Simulation summary

According to r2SCAN meta-GGA, YTiSi (#139) has a bulk modulus of 91 GPa.
At the r²SCAN+U level, KSr5Mn6O18 (#193) shows a net magnetization of 0.00 μB/atom.
At the r2SCAN meta-GGA level, UHf3C4 (Pmmm) shows a volume per atom of 13.2 Å^3/atom.
According to r2SCAN meta-GGA, the (101) surface of orthorhombic Mn2B (Fddd) has a surface energy γ of 2.57 J/m^2.
According to r²SCAN+rVV10, rhombohedral CrCl3 (#148) has an energy cost of exfoliation per unit area (ΔE_exf) of 12.9 meV Å⁻² and an exfoliation energy without dispersion correction of 2.1 meV Å⁻².
According to r2SCAN meta-GGA, Dy6Ge2SiS14 (#143) has a formation enthalpy of -1.73 eV/atom.
At the r2SCAN meta-GGA level, Nd2Ir2O7 (#36) (remark: 4f moments left out; the magnetic order is undecided) shows a maximum local magnetic moment of 0.44 μB, a magnetic polarization J of 0.14 T, a magnitude of the spin polarisation P at the Fermi energy of 43 % and an energy change from FM to the most stable non-FM ordering of -1 meV per magnetic atom. Experimentally, Nd2Ir2O7 (pyrochlore, Fd-3m) has an ordered moment of 2.4 μB (powder, for Nd, neutron scattering).
According to r²SCAN+U, VO (#59) has a ρ of 5.55 g cm⁻³ and a decomposition energy (negative if stable) of -2 meV/atom. In the lab, VO (rock salt, Fm-3m) shows a density of 5.55 g/cm³ (298.15 K, highly defective lattice, about 15% below X-ray density, pyknometry).
According to r2SCAN meta-GGA, Na2Hf3N4 (0001) (#166) has an electron work function of 3.59 eV.
At the r2SCAN meta-GGA level, the (001) surface of RbCu2PaS4 (Cmcm) shows a surface energy γ of 0.18 J/m^2.
According to r2SCAN meta-GGA, V2O5 (#9) has a ρ of 3.21 g cm⁻³, a decomposition energy (negative if stable) of 15 meV/atom and an E_coh of 5.83 eV/atom. Measurements on V2O5 (Pmmn) find a cohesive energy of 5.68 eV per atom (atomization enthalpy at 298 K, from measured heats, thermochemical cycle). Measurements on V2O5 (shcherbinaite, Pmmn) find a density of 3.36 g/cm³ (synthetic).
According to PET-MAD corrected by r²SCAN, by classical dynamics, Ag3VO4 (C2/c) (remark: an upper limit) has a log Ag tracer diffusivity (or upper bound) in the defect-free crystal at 600 K of -8.19 log₁₀ of cm²/s and a log₁₀ σ_Ag (ionic, 600 K, perfect crystal, MD with DFT-corrected potential, value or upper limit) of -3.00 S/cm.
At the r2SCAN meta-GGA level, Li8Ti12B32Cl (#166) shows a ρ of 3.20 g cm⁻³, a decomposition energy (negative if stable) of 10 meV/atom, an E_coh of 5.96 eV/atom and a DOS at the Fermi level of 0.12 per eV per atom.
At the r2SCAN meta-GGA level, the (01-1) surface of CrZr15O7N17 (P1) shows a surface energy γ of 1.62 J/m^2.
At the r2SCAN meta-GGA level, Sr3AsN (Pnma) shows a formation enthalpy of -1.10 eV/atom.
According to r²SCAN+U, SrMn(PO4)2 (#12) has a modulus of rigidity (G) of 57 GPa and a Young's modulus E of 140 GPa.
According to the study of a defect (r²SCAN+rVV10, against HSE06's band edges), Te on I's site in AgAlI4 (P-42c) has a formation energy of the defect with the Fermi level at mid-gap, under growth conditions that favour it of 0.94 eV.
At the r2SCAN meta-GGA level, PdPtIn2 (#63) shows a formation enthalpy of -0.54 eV/atom.
At the r²SCANh level, Pb2ThHfS6 (P21/c) shows a net magnetization of 0.00 μB/atom.
At the r2SCAN meta-GGA level, Mg3In4N6 (#164) shows a formation enthalpy of -0.34 eV/atom.
At the r2SCAN meta-GGA level, AlPaBr6Cl2 (C2) shows a volume per atom of 36.3 Å^3/atom.
At the RPA, on RPBE's structures level, Ni4GeSi (0 0 1) (#11) (sites: 1) shows an E_ads(H) from the RPA of -0.41 eV, an E_ads(Cl) from the RPA of -1.14 eV and an adsorption energy difference (H minus Cl) in the random phase approximation of 0.73 eV.
According to r2SCAN meta-GGA, Ba2TeSe5 (#59) has a ρ of 5.56 g cm⁻³, a decomposition energy (negative if stable) of 22 meV/atom and an E_coh of 3.60 eV/atom.
At the r2SCAN meta-GGA level, Pr10Ge6O27 (0 0 1) (#1) shows a surface energy γ of 1.03 J/m^2.
At the PBEsol ΔSCF, scaled to measurement level, Na2Li2Sr2CaSi2N6 (#8) shows an estimated energy of the first Ce³⁺ 4f–5d absorption band of 1.97 eV.
At the HSE06+D3 level, PtRuP8F24 (Amm2) shows a volume per atom of 16.7 Å^3/atom.
At the the study of doping limits (r²SCAN+rVV10, against HSE06's band edges) level, Ag2HgSiTe3Se (#8) shows an n-type Fermi-level limit below EC of 0.39 eV and a p-type Fermi-level pinning energy above the valence-band maximum of 0.04 eV.
At the learned potential, on a structure that it relaxed and DFT didn't level, Fe2CoIr (1 1 0) (#225) (slab: large) shows a machine-learning force field (MLFF) adsorption energy ΔE_ads of N at a geometry relaxed only with the MLFF of -0.20 eV, a machine-learning force field (MLFF) adsorption energy ΔE_ads of O at a geometry relaxed only with the MLFF of -0.44 eV and a ΔE_N* − ΔE_O* (ML potential, geometry relaxed by the same potential and not by DFT) of 0.25 eV.
According to r2SCAN meta-GGA, Rb3VO4 (2 1 0) (#62) has a surface energy γ of 0.32 J/m^2.
At the r2SCAN meta-GGA level, Sc10RuRhPd6CuHg (#99) shows a volume per atom of 17.8 Å^3/atom.
At the r²SCAN+rVV10 level, the (010) surface of Sr2CaAs4 (Fdd2) shows a ΔE_N* (functional used in this run) of 0.72 eV.
According to r²SCAN+U, Al3VO6 (#146) has a bulk modulus of 246 GPa.